DFT results

Crystal & Symmetry & Case & Method & Remark & Result & expt. \\
\hline
AlB$_6$N$_6$Sb & Fmm2, no. 42 & - & DFT (LDA) & - & volume 11 Å³/atom & - \\
Ba$_2$SrTi$_3$O$_9$ & Cmmm, no. 65 & ε_[100] = -2.4%, uniaxial & DFT-PBE & - & volume 13 Å³/atom & - \\
zinc-blende ScN & - & - & WC & - & transverse speed of sound in a polycrystal 3.578 km/s; elastic Debye temperature 496.1 K & ScN (Fm-3m): Debye temperature 721 K \\
Ta$_6$AuAg & Pm-3, no. 200 & - & SevenNet-l3i5 (machine-learned potential) & - & lowest optical phonon at the zone centre (negative if imaginary) 28.29 cm⁻¹ & - \\
T2-MgAl$_2$C$_2$ & P-3m1, no. 164 & - & revPBE & - & volume 12 Å³/atom & volume 11.49 Å³/atom (298 K, diffraction) \\
Na$_2$Cu$_2$TeO$_6$ & C2/m, no. 12 & ε_[001] = +1.5%, uniaxial & DFT-HSE06 & - & calculated smallest direct gap 3.790 eV; largest spin moment on one atom 0.734 μB & - \\
ordered Hf$_{0.5}$Zr$_{0.5}$Ni$_3$ & P-6m2, no. 187 & ε_[11-20] = +2%, uniaxial & PET-OMat-S (machine-learned potential) & - & volume 13 Å³/atom & - \\
B2 TiRu & Pm-3m, no. 221 & -1.6% (110) biaxial strain & DFT-r2SCAN & - & density of states within about 0.2 eV of the Fermi level 0.240 states/eV per atom; mean Fermi velocity 6.881 10⁵ m/s; energy relative to the unstrained cell 9.693 meV/atom; mean in-plane stress, positive in tension -7.048 GPa & - \\
HfTaGeO$_6$ & Imm2, no. 44 & at 15 GPa & DFT-r2SCAN & - & volume 10 Å³/atom & - \\
ordered Ba$_{0.5}$Sr$_{0.5}$TiO$_3$ & I4mm, no. 107 & - & DFT-PBE & - & calculated band gap 1.9 eV & Ba0.5Sr0.5TiO3 (alloy, Pm-3m): optical gap 3.05 eV (film, spin-coated at 5500 rpm on Si(100), annealed 850 C, reflectance Tauc plot) \\
ordered In$_{0.25}$Ga$_{0.75}$As$_{0.5}$Sb$_{0.5}$ & R3m, no. 160 & - & DFT-r2SCAN & doubtful & density of states within about 0.2 eV of the Fermi level 0.024 states/eV per atom & - \\
MoSSe & P-6m2 & -2.4% biaxial strain in the (0001) plane, other dimensions held & PBE+D3(BJ) & doubtful & static permittivity 14 & - \\